Calculated properties

[HSE06] SC16 gallium(III) arsenide, phosphorus on the gallium site (PGa), 1 out of 16: calculated widest gap near the Fermi level = 0.407 eV, calculated gap between filled and empty levels = 0.407 eV [measured: undoped GaAs (ZnS type, F-43m): band gap = 1.35 eV (298 K)]
[r2SCAN+rVV10] Ga7AlAs8 (Cmm2), Ge substituting for As (site 1 of 4), 1 in 16: calculated widest gap near the Fermi level = 1.114 eV, calculated gap between filled and empty levels = 0.000 eV
[HSE06] beta-boron trioxide, hydrogen on the oxygen site (HO) (3-fold site), 1 out of 18: calculated widest gap near the Fermi level = 4.037 eV, calculated gap between filled and empty levels = 2.333 eV, net spin moment of the cell = 1 μB, largest spin moment on one atom = 0.092 μB [measured: undoped B2O3 (phase not stated): band gap = 9.0 eV]
[r2SCAN+rVV10] GeO (Pca21), Br substituting for O, 1 in 16: calculated widest gap near the Fermi level = 0.564 eV, calculated gap between filled and empty levels = 0.564 eV
[PBEsol] ilmenite-type zinc metasilicate (#148), nickel on the zinc site (NiZn), 1 out of 8: calculated widest gap near the Fermi level = 1.612 eV, calculated gap between filled and empty levels = 1.612 eV
[vdW-DF] rhombohedral CaCr₂HfO₆ (#146): calculated widest gap near the Fermi level = 1.652 eV, calculated gap between filled and empty levels = 1.652 eV
[LDA] orthorhombic aluminum tetraoxycarbide (Al₄CO₄) (#36), arsenic on the aluminum site (AsAl) (site 3 of 3), 1 out of 16: calculated widest gap near the Fermi level = 3.186 eV, calculated gap between filled and empty levels = 3.186 eV
[HSE06] rhombohedral BeCd₄SSe₄ (#160): calculated widest gap near the Fermi level = 1.769 eV, calculated gap between filled and empty levels = 1.769 eV
[HSE06] monoclinic B₂Ba₂CaS₆ (#12), phosphorus on the sulfur site (PS) (site 1 of 2), 1 out of 18: calculated widest gap near the Fermi level = 1.881 eV, calculated gap between filled and empty levels = 1.881 eV, net spin moment of the cell = 1 μB, largest spin moment on one atom = 0.343 μB
[B3PW91] chalcopyrite ZnSnAs2 (I-42d): calculated widest gap near the Fermi level = 0.872 eV, calculated gap between filled and empty levels = 0.872 eV [measured: band gap = 0.75 eV]
[optPBE-vdW] Ag2MnF6 (C2/m), O substituting for F (site 2 of 2), 8.33% O: calculated widest gap near the Fermi level = 0.700 eV, calculated gap between filled and empty levels = 0.115 eV
[DD-r2SCANH] trigonal CrKO₈S₂ (#147): calculated widest gap near the Fermi level = 7.468 eV, calculated gap between filled and empty levels = 7.468 eV, largest spin moment on one atom = 2.634 μB
[SCAN0] zircon-type LuVO4 (I41/amd): calculated widest gap near the Fermi level = 5.610 eV, calculated gap between filled and empty levels = 5.610 eV [measured: band gap = 3.76 eV (optical absorption)]
[GW (G0W0 from r2SCAN)] beta-BeH₂O₂, gold on the beryllium site (AuBe), 1 out of 8 (remark: doubtful): calculated widest gap near the Fermi level = 3.189 eV
[HSE06] trigonal AlAs₃B₂ (#156), neutral arsenic on the aluminum site (AsAl), periodic cell with 54 atoms: calculated widest gap near the Fermi level = 0.562 eV, calculated gap between filled and empty levels = 0.562 eV
[r2SCAN+D3(BJ)] YRhH6 (R-3m): calculated widest gap near the Fermi level = 1.432 eV, calculated gap between filled and empty levels = 1.432 eV
[PBEsol0] rhombohedral Be₃CdS₇Zn₃ (#160), neutral zinc vacancy defect (VZn) (site 2 of 3), periodic cell with 42 atoms (remark: doubtful: the moment doesn't fit the electron count, so bands are partly filled on this k-mesh): calculated widest gap near the Fermi level = 2.889 eV, calculated gap between filled and empty levels = 0.000 eV, net spin moment of the cell = 1 μB, largest spin moment on one atom = 0.451 μB
[vdW-DF2] β-silver cadmium iodide (#121), neutral silver vacancy defect (VAg), periodic cell with 35 atoms: calculated widest gap near the Fermi level = 1.714 eV, calculated gap between filled and empty levels = 0.000 eV
[HSE06] stannite CdCu₂SiTe₄, bismuth on the copper site (BiCu), 1 out of 8: calculated widest gap near the Fermi level = 0.791 eV, calculated gap between filled and empty levels = 0.000 eV
[HSE06] orthorhombic AsBiCd₂O₆ (#36), neutral interstitial lithium atom (Liᵢ), periodic cell with 40 atoms: calculated widest gap near the Fermi level = 3.397 eV, calculated gap between filled and empty levels = 0.000 eV
[HSE06] triclinic Cu₂HfSe₃ (#2), phosphorus on the selenium site (PSe) (next to 3 Cu and 3 Hf), 1 out of 12: calculated widest gap near the Fermi level = 0.773 eV, calculated gap between filled and empty levels = 0.000 eV
[HSE06+D3(BJ)] AgNCO (P21/m), neutral O vacancy, 32-atom cell: calculated widest gap near the Fermi level = 3.492 eV, calculated gap between filled and empty levels = 3.492 eV
[DD-RSH-CAM] monoclinic magnesium pyrovanadate (Mg₂V₂O₇) (#12), neutral oxygen vacancy defect (Va_{O}) (4-fold site), periodic cell with 33 atoms: calculated widest gap near the Fermi level = 5.140 eV, calculated gap between filled and empty levels = 5.140 eV, net spin moment of the cell = 2 μB, largest spin moment on one atom = 0.815 μB
[HISS] rhombohedral Cd₅MgTe₆ (#146): calculated widest gap near the Fermi level = 2.159 eV, calculated gap between filled and empty levels = 2.159 eV